Task: estimate the r²SCAN result for KZr3O2N2 in R-3m.
Answer: V/N 13.1 Å^3/atom

Task: estimate the r2SCAN+rVV10 result for AgBiI4 in P4122.
Answer: V/N 37.9 Å^3/atom

Q: What does r²SCAN give for TlCaB5O10 in P21/c?
A: The V/N is 9.6 Å^3/atom.

When PdCu3 (P4/mmm) is measured, the volume is 12.50 Å³/atom (diffraction).
Task: estimate the r²SCAN result for PdCu3 in P63/mmc.
Answer: V/N 12.4 Å^3/atom

Q: What does r²SCAN give for Rb2Cd2O3 in C2/m?
A: The V/N is 20.4 Å^3/atom.

Measurements on NiCrO4 (Cmcm) find a volume of 11.57 Å³/atom (diffraction).
Task: estimate the r2SCAN+U+rVV10 result for NiCrO4 in R-3.
Answer: V/N 12.1 Å^3/atom

Q: What does r²SCAN give for Hf3Pd6In in P4/mmm?
A: The V/N is 17.2 Å^3/atom.

Q: What does r2SCAN+rVV10 give for CsH2S3 in P1?
A: The V/N is 25.4 Å^3/atom.